| Compound | Space group | Functional | Volume [Å³ per atom] | expt. |
|---|---|---|---|---|
| MgRh6P4 | P-6m2 | r2SCAN+rVV10 | 13.6 | volume = 13.69 Å³/atom (diffraction) |
| CaGaAlO4 | P1, No. 1 | HSE06 | 13.4 | - |
| perovskite potassium trifluorocobaltate(II) | - | r2SCAN+U | 13.4 | volume = 13.49 Å³/atom (diffraction) |
| Mg3PdAl5 | P-62m, No. 189 | r2SCAN | 17.8 | - |
| CrVO4-type gallium(III) phosphate | - | r2SCAN+D4 | 10.2 | GaPO4 (P3121): volume = 12.60 Å³/atom (173 K, diffraction) |
| antifluorite sodium monoxide | - | HSE06+D3 | 13.0 | volume = 14.25 Å³/atom (diffraction) |
| CsNbO2F2 | P4/mmm, No. 123 | r2SCAN+rVV10 | 16.7 | - |
| KMgP | P63/mmc, No. 194 | HSE06 | 27.5 | - |
| beryllium carbonate | C2221, No. 20 | r2SCAN | 9.5 | - |
| cubic K2SnCl6 | Fm-3m | r2SCAN+rVV10 | 26.8 | volume = 27.64 Å³/atom (diffraction) |
| Ba3SnO3Te | P63mc, No. 186 | r2SCAN | 27.5 | - |
| TaCuGeSi | P4/nmm, No. 129 | r2SCAN | 14.5 | - |
| ScCuGe | P-62m, No. 189 | r2SCAN+rVV10 | 15.9 | - |
| BiSiF6 | C2/m | r2SCAN+rVV10 | 13.3 | - |
| NbAs2S2 | R3m | r2SCAN+D3 | 20.4 | - |
| LiSi2As3 | Cc, No. 9 | r2SCAN | 21.4 | - |
| double perovskite barium indium tantalate | - | HSE06 | 14.2 | - |
| SiHCl | Pnma, No. 62 | r2SCAN+rVV10 | 21.5 | - |
| BaMg2S3 | Cmc21, No. 36 | r2SCAN | 27.4 | - |
| GaAl3O6 | Pna21, No. 33 | r2SCAN | 9.2 | - |
| Hg2CdSbF6 | P-31m, No. 162 | r2SCAN+rVV10 | 16.3 | - |
| Tl3AsO4 | Imm2 | r2SCAN | 19.6 | - |
| RbSnCl3 | P21/m | r2SCAN+rVV10 | 31.5 | - |
| RaPb2Cl6 | P-3m1 | r2SCAN+rVV10 | 30.3 | - |